B3LYP predicts that CuSiO₃·H₂O in R3̄, No. 148 has a cell length a of 14.742 Å and a lattice constant c of 7.827 Å. In the lab, it shows a = 14.566, c = 7.778 Å (dioptase, single crystal, X-ray diffraction).
r²SCAN predicts that H₂Mg₇O₁₆Si₄ in C2, No. 5 has a calculated smallest direct gap of 5.37 eV.
HSE06 gives K2CuIn3Se6 in C2/c (on the r2SCAN+rVV10 structure) a calculated smallest direct gap of 1.84 eV.
optB88-vdW gives hcp ruthenium metal in P6₃/mmc, No. 194 a mean atomic volume of 14 Å3/atom. When it is measured, the volume is 13.55 Å³/atom (diffraction).